DFT results

At the HSEsol level, Mg<sub>5</sub>ZnO<sub>6</sub> (P-4m2, #115) shows a calculated E<sub>g</sub> (direct) of 3.958 eV. According to GW (G0W0 from r²SCAN), the (010) facet of NaHClBr (Cm, #8) (6.6 Å slab) (remark: doubtful) has a calculated E<sub>g</sub> (direct) of 8.168 eV. According to HSE06 hybrid DFT, the (100) facet of Li<sub>2</sub>SrSnSe<sub>4</sub> (I-42m, #121) (3.5 Å slab) has a calculated E<sub>g</sub> (direct) of 2.912 eV. Experiment gives Cd0.2Zn0.8S (alloy, F-43m) a band gap of 3.25 eV (film, 190 nm, optical absorption). At the HSEsol level, ordered Cd<sub>0.2</sub>Zn<sub>0.8</sub>S (Imm2, #44) shows a calculated E<sub>g</sub> (direct) of 2.751 eV. According to HSE03, LiBiF4 (I41/a) has a calculated E<sub>g</sub> (direct) of 6.301 eV. In the lab, bulk ZnO (P63mc) shows a band gap of 3.2 eV (300 K). At the HSE06 hybrid DFT level, the (110) facet of ZnO (I4/m, #87) (17.4 Å slab) shows a calculated E<sub>g</sub> (direct) of 2.935 eV. According to HISS, the (010) surface of Pb3CdSSe3 (Cm) (4.2 Å film) has a calculated E<sub>g</sub> (direct) of 2.805 eV. According to HSE06 hybrid DFT, the (11-20) facet of BaPtTe (P6<sub>3</sub>/mmc, #194) (4.6 Å slab) has a calculated E<sub>g</sub> (direct) of 0.670 eV. At the HISS level, HfZr<sub>2</sub>TiS<sub>8</sub> (Pm, #6) shows a calculated E<sub>g</sub> (direct) of 1.988 eV and a directionally averaged hole effective mass (harmonic mean) of 0.465 mₑ. At the HSE06 hybrid DFT level, the (001) facet of CaGeO<sub>3</sub> (C2/c, #15) (5.4 Å slab) shows a calculated E<sub>g</sub> (direct) of 4.836 eV. At the HISS level, the (010) facet of Sr<sub>4</sub>SbBr<sub>5</sub> (C2/m, #12) (4.6 Å slab) shows a calculated E<sub>g</sub> (direct) of 2.294 eV. At the HISS level, MgCd<sub>2</sub>STe<sub>2</sub> (Imm2, #44) shows a calculated E<sub>g</sub> (direct) of 2.234 eV. Experimentally, bulk Cd2ZnSe3 (alloy, P63mc) has a band gap of 1.99 eV (295 K, photoluminescence). According to HISS, the (11-20) surface of Cd2ZnSe3 (P3m1) (8.4 Å film) has a calculated E<sub>g</sub> (direct) of 2.752 eV. According to rVV10, a sheet of ScInSnF6 (P3) (1 layer) has a calculated E<sub>g</sub> (direct) of 4.122 eV. At the r²SCAN+D3(BJ) level, a nanosheet of AsSe<sub>2</sub> (C2/m, #12) (1 layer thick) shows a calculated E<sub>g</sub> (direct) of 1.745 eV. According to HSE06 hybrid DFT, Mg<sub>2</sub>Zn<sub>3</sub>S<sub>4</sub>Se (Imm2, #44) has a calculated E<sub>g</sub> (direct) of 3.329 eV.